First-principles data

When BaLa2O4 [Pnma] is calculated with DFT-r2SCAN, the ρ is 6.34 g/cm3, the energy relative to the most stable decomposition products is -13 meV atom⁻¹ and the atomisation energy per atom is 6.47 eV/atom.

Measurements on NaGdS2 (R-3m) find a saturation moment per atom of 1.8 μB (powder, 0.5 K, SQUID magnetometry). When NaGdS2 (sodium gadolinium sulfide) [No. 166] is calculated with DFT-r2SCAN, the net spin moment is 0.00 μB/atom.

When GaIrO4 [No. 109] is calculated with DFT-r2SCAN, the computed band gap is 0.00 eV.

We ran DFT-r2SCAN on Ge2Hf3 [No. 127] and found that its A({001})/A_total from the Wulff construction is 0.1 %.